First-principles data

PBEsol gives BaPb3S4 [Cmmm] (-0.8% uniaxial strain along [010]) a volume of 27.0 Å³ per atom.
PBEsol predicts that ordered Mg₀.₂₅Hg₀.₅Zn₀.₂₅Se [R3m, No. 160] has a formation energy of -0.55 eV per atom.
PBEsol predicts that CdN6 [C2] (+2.4% uniaxial strain along [100], other dimensions held) has a lowest optical phonon at the zone centre (negative if imaginary) of 47.69 cm⁻¹, a mean electronic relative permittivity of 3.417 and a long-wavelength refractive index (mean over directions) of 1.849.
PBEsol predicts that AgTlTe [Pnma] has a lowest optical phonon at the zone centre (negative if imaginary) of 24.22 cm⁻¹.
PBEsol predicts that the barium calcium zinc phosphide BaCaZnP₂ [Cmc2₁, No. 36] (remark: doubtful) has a static dielectric constant of 18.8.
PBEsol+SOC gives Ga4PAs3 [P-4m2] a theoretical smallest direct gap of 0.667 eV. Experimentally, Ga4PAs3 (alloy, F-43m) has a band gap of 1.72 eV (film, photoluminescence).
mBEEF predicts that the lanthanum indium selenide LaInSe₃ [Pnma, No. 62] has a formation energy of -1.34 eV per atom.
PBEsol+D3(BJ) predicts that B₆P₂AsSb₃ [P3m1, No. 156] has a theoretical band gap of 0.18 eV.
rMS-RPBEl predicts that Ti2N [P-31m] has a formation energy of -1.19 eV per atom. When Ti2N (P42/mnm) is measured, the formation enthalpy is -397.4 kJ/mol (handbook value quoted as experimental).
PBEsol gives the scandium lutetium tantalum oxide ScLu₂TaO₇ [Cmcm, No. 63] an electron effective mass of 1.01 electron masses.
PET-MAD-S 1.6 (machine-learned potential) gives ordered Mg₀.₄Cd₀.₆S₀.₈Se₀.₂ [Imm2, No. 44] a volume of 24.9 Å³ per atom.
HSE06 predicts that SrAg2GaGe [Imm2] has a density of states within about 0.2 eV of the Fermi level of 0.328 states/eV per atom.